Computed values

Within BLYP, Fe4Pt (R-3m) is found to have a magnetic moment of 2.26 μB per atom.

Experiment gives unstrained Sc (P63/mmc) a highest zone-centre phonon of 230.5 cm⁻¹ (inelastic neutron scattering). α-Sc (+0.75% biaxial strain in the (10-10) plane) was studied in DFT (PBEsol) (remark: without LO-TO splitting), where its highest zone-center phonon equals 228 cm⁻¹.

BiTiO₃ (R-3c) was studied in SevenNet-l3i5 (machine-learned potential), where its volume equals 12.4 Å³ per atom.

A sheet of HfSSe was studied in r2SCAN meta-GGA, where its ionization energy equals 6.15 eV.

A sheet of Sb₂SeTe₂ (+4.8% biaxial strain in its plane) was studied in PW91, where its lowest optical phonon at the zone centre (negative if imaginary) equals 39.76 cm⁻¹.

Ga₃P₂As (Cc) (-2% biaxial strain in the (001) plane) was studied in DFT-LDA, where its hole mass (harmonic mean over directions) equals 0.169 m_e.

Within r2SCAN meta-GGA, a sheet of MnBi₂Se₄ is found to have an electron affinity of 4.58 eV.

BaPbZr₂O₆ (Pmm2) (+2% biaxial strain in the (001) plane) was studied in r2SCAN meta-GGA (remark: doubtful), where its hole mass (harmonic mean over directions) equals 1.682 m_e.